Computed values

- MnB2 (space group P6/mmm): DFT (LDA) (remark: doubtful: it includes the strain energy of another functional's geometry) ΔE<sub>f</sub> -0.27 eV atom⁻¹; vs expt.: formation enthalpy -94.14 kJ/mol (298 K)
- Li7Ni2 (space group P-31m): hybrid DFT (HSE06) frequency of the lowest Γ-point optical mode (negative values denote imaginary frequencies) -28.56 cm⁻¹
- Nb<sub>2</sub>CdO<sub>6</sub> (space group #12): DFT (r2SCAN) (remark: doubtful: two programs disagree under PBEsol) minimum first-shell distance around Cd 2.246 angstrom
- TiSiO<sub>4</sub> (space group #88), uniaxial ε_[110] = +4.5%, ε<sub>⊥</sub> = 0: DFT (PBEsol) (remark: doubtful) electron band mass 3.66 mₑ
- In<sub>5</sub>C<sub>3</sub>P (space group #186): hybrid DFT (HSE06) (remark: doubtful: it includes the strain energy of another functional's geometry) ΔE<sub>f</sub> 0.75 eV atom⁻¹
- Al<sub>6</sub>Cr<sub>6</sub>Mn (space group #71): PET-OMat-S (machine-learned potential) arithmetic mean of the Voigt and Reuss shear moduli 60.76 GPa, Hill-averaged Young's modulus 158.1 GPa, Hill-averaged Poisson ratio 0.301, longitudinal acoustic velocity (polycrystalline average) 6.671 km/s, speed of sound (shear waves, polycrystal) 3.561 km/s, θ<sub>D</sub> from the mean sound velocity 490.2 K
- ordered In<sub>0.5</sub>Ga<sub>0.5</sub>Al<sub>2</sub>NP<sub>2</sub> (space group #8): DD-RSH-CAM calculated smallest valence-to-conduction band gap at the same k-point 1.673 eV
- Co<sub>5</sub>Ru (space group #65): DFT (r2SCAN) B<sub>0</sub> 215 GPa
- Cu<sub>3</sub>Ag<sub>5</sub> (space group #10), (001) in-plane biaxial strain of +1.6%: hybrid DFT (HSE06) density of electronic states g(E) within roughly 0.2 eV on either side of the Fermi level 0.251 states/eV per atom
- Ni<sub>3</sub>Pt<sub>2</sub>Mo<sub>3</sub>Mn<sub>2</sub> (space group #123), in the Mn<sub>2</sub>Fe<sub>3</sub>Pt<sub>2</sub>Ni<sub>3</sub> lattice: PET-OMat-S (machine-learned potential) C<sub>44</sub> 177.2 GPa, Hill-averaged Poisson ratio 0.287, longitudinal acoustic velocity (polycrystalline average) 5.578 km/s, speed of sound (shear waves, polycrystal) 3.048 km/s, θ<sub>D</sub> from the mean sound velocity 432.7 K
- ordered Sr<sub>2.5</sub>Ca<sub>0.5</sub>Cd<sub>2</sub> (space group #123): DFT (PBEsol) density of electronic states g(E) within roughly 0.2 eV on either side of the Fermi level 0.788 states/eV per atom
- CuPdRh<sub>6</sub> (space group #12): hybrid DFT (HSE06) density of electronic states g(E) within roughly 0.4 eV on either side of the Fermi level 0.873 states/eV per atom
- BiY<sub>2</sub>Te (space group #74): DFT (PBEsol) ΔE<sub>f</sub> -1.19 eV atom⁻¹
- ordered InSe<sub>1.25</sub>S<sub>0.75</sub> (space group #8), ordered Cm structure with 33% unlike-atom pairs: r2SCAN+D3(BJ) cell volume per atom 24.8 Å³/atom
- VHf<sub>2</sub>Si<sub>2</sub>Ge (space group #65): DFT (r2SCAN) density of electronic states g(E) within roughly 0.2 eV on either side of the Fermi level 0.596 states/eV per atom
- MnTe<sub>2</sub> (space group #164): SCAN+rVV10 cell volume per atom 25.8 Å³/atom; vs expt.: MnTe2 (Pa-3): volume 27.89 Å³/atom (diffraction)
- InB6N4P3 (space group Imm2): PET-OMat-S (machine-learned potential) (remark: without LO-TO splitting) highest-frequency Γ mode without LO–TO splitting 931 cm⁻¹
- C6H18AlCl3N2 (space group Pnma): rVV10 cell volume per atom 9.8 Å³/atom; vs expt.: volume 10.38 Å³/atom (203 K, diffraction)
- CsHBr<sub>2</sub> (space group #140): DFT (LDA) (remark: without LO-TO splitting) highest-frequency Γ mode without LO–TO splitting 1085 cm⁻¹
- Fe6PtPdNi2 (space group P4mm), -3% biaxial strain in the (001) plane: MACE-MPA-0 (machine-learned potential) cell volume per atom 12.5 Å³/atom
- PtMn<sub>3</sub> (space group #221), ↑↑↓ spin order: r2SCAN+SOC (remark: doubtful: it includes the strain energy of another functional's geometry) relative total energy (ferromagnetic start = 0) -629.1 meV per Mn atom
- BiSbS3 (space group C2/m): rev-vdW-DF2 calculated smallest valence-to-conduction band gap at the same k-point 0.590 eV
- In<sub>2</sub>AgNi<sub>2</sub> (space group #156): hybrid DFT (HSE06) calculated E<sub>g</sub> 0.00 eV
- ilmenite-type SnZnO<sub>3</sub>: DFT (PBEsol) B<sub>0</sub> 163 GPa
- CaTaNO2 (space group P4mm): SevenNet-l3i5 (machine-learned potential) cell volume per atom 13.5 Å³/atom
- Nb<sub>4</sub>O<sub>5</sub> (space group #137), ε<sub>biax</sub> = +2.4% in the (100) plane, all other strains zero: DFT (r2SCAN) avg. NN distance r<sub>NN</sub> 2.125 angstrom, minimum first-shell distance around O 2.109 angstrom, d<sub>max</sub> from O to its first coordination shell 2.244 angstrom
- InGeSb (space group #160): DFT (r2SCAN) density of electronic states g(E) within roughly 0.2 eV on either side of the Fermi level 0.417 states/eV per atom
- ZnAuNi<sub>2</sub> (space group #139), ε<sub>biax</sub> = -2.25% in the (001) plane, all other strains zero: TPSS average band velocity magnitude at E<sub>F</sub> 3.186 10⁵ m/s
- Hg<sub>8</sub>AuAg<sub>3</sub>Ti<sub>4</sub> (space group #139): MACE-MPA-0 (machine-learned potential) cell volume per atom 19.8 Å³/atom
- Pb2Cd3SnS6 (space group P3m1), on the lattice of Pb2Cd3SnSe6: M11 (remark: doubtful: a control may not isolate what it is meant to, or may not be quite as described) calculated smallest valence-to-conduction band gap at the same k-point 5.482 eV, median optical excitation energy 8.499 eV
- AgCoTa (space group #63), uniaxial strain ε = +1.6% along [010]: DFT (r2SCAN) cell volume per atom 15.4 Å³/atom
- MnRu3Ga4 (space group P4/mmm): hybrid DFT (HSE06) (remark: doubtful) cell volume per atom 14.0 Å³/atom